First-principles data

Within DFT-PBEsol, trigonal Rb2AgCrI6 (space group P-3m1) (alternating spin-up and spin-down (10-11) planes) is found to have a calculated band gap of 0.9 eV.

CsCl-type CaTe (at a pressure of 1.5 GPa) was studied in r2SCAN50, where its calculated band gap equals 2.4 eV. In the lab, CaTe (Fm-3m) at ambient pressure shows an optical gap of 4.1 eV.

Within AM05, tetragonal Pd5GaP (space group P4/mmm) is found to have a calculated band gap of 0.0 eV.

Within vdW-DF-C09, tetragonal ZrIr2SiGe (space group I4mm) is found to have a calculated band gap of 0.0 eV.

trigonal V2CrS4Se2 (space group P3m1) (under biaxial strain of +2.25% in the (0001) plane, other dimensions fixed) was studied in rev-vdW-DF2, where its calculated band gap equals 0.0 eV.

tetragonal Rb5AgO2Te (space group P4/mmm) was studied in DD-r2SCANH, where its calculated band gap equals 3.5 eV.

Within DFT (LDA), CdAs2 (space group I4122) (-1% biaxial strain in the (110) plane) is found to have a calculated band gap of 0.3 eV. Experiment gives unstrained CdAs2 (tetragonal, I4122) a band gap of 1.0 eV.

Within DFT-r2SCAN, trigonal BaIrGeO6 (space group P312) is found to have a calculated band gap of 0.0 eV.